DFT results

Formula & Theory & Average volume per atom [Å³/atom] & measured \\
\hline
full-Heusler Fe2VSn & r2SCANh & 14.0 & volume = 13.23 Å³/atom (diffraction) \\